Simulation summary

- tetragonal Mg3SrSiN4 in I4_1/a, #88: r²SCAN a-axis lattice constant 11.543 Å, lattice parameter c 13.571 Å; vs experiment: a = 11.495, c = 13.512 Å (293 K, diffraction)
- BaLa2In2S7 in Pbam: PBE0 a-axis lattice constant 11.665 Å, lattice constant b 12.478 Å, lattice parameter c 4.072 Å
- Pd2HfIn in Fm-3m: HSE06 formation enthalpy -0.8 eV atom⁻¹
- inverse spinel diiron nickel tetraoxide in Imma, #74: PBE+U a-axis lattice constant 5.997 Å, lattice constant b 5.975 Å, lattice parameter c 8.438 Å
- A15 niobium-three-tin in Pm-3n, #223, geometry: r2SCAN: RPA energy required to separate the solid into free neutral atoms 6.31 eV atom⁻¹
- galena (lead monosulfide): revTPSS a-axis lattice constant 5.964 Å; vs experiment: a = 5.936 Å (galena)
- tetragonal silver indium ditelluride in I-42d, #122: PBE+D3 calculated Eg 0.1 eV; vs experiment: band gap = 0.95 eV (chalcopyrite, thermal gap at 0 K)
- CsGeI3 in R3m: GGA-PBEsol formation enthalpy -0.8 eV atom⁻¹
- calomel (mercury monochloride): r2SCAN0 a-axis lattice constant 4.544 Å, lattice parameter c 11.009 Å; vs experiment: a = 4.48, c = 10.906 Å (calomel)
- CeSi in Pnma: r2SCAN0 formation enthalpy -0.9 eV atom⁻¹
- monoclinic FePb4Sb6S14 in P2_1/c, #14: HSE06, Reuss's bound, as under hydrostatic pressure incompressibility 22 GPa
- schreibersite (triiron phosphide): r2SCANh cell volume per atom 12 Å3/atom
- spinel CdTm2S4: vdW-DF-cx a-axis lattice constant 11.050 Å; vs experiment: a = 11.085 Å (spinel)
- tetragonal Ru2USi2 in I4/mmm, #139: r2SCAN, harmonic (remark: the same as without the splitting, since it is a metal in r²SCAN) maximum phonon frequency at Γ with the non-analytical term correction 417 cm⁻¹
- tetragonal Mn2BaSb2 in I4/mmm, #139: revPBE a-axis lattice constant 4.432 Å, lattice parameter c 14.329 Å; vs experiment: a = 4.397, c = 14.33 Å (tetragonal ThCr2Si2-type, single crystal, 300 K, single-crystal XRD)
- beta-lithium metagallate: HSE06+D3 ε(0) 6; vs experiment: static permittivity = 8.5 (for longitudinal-wave transducer element)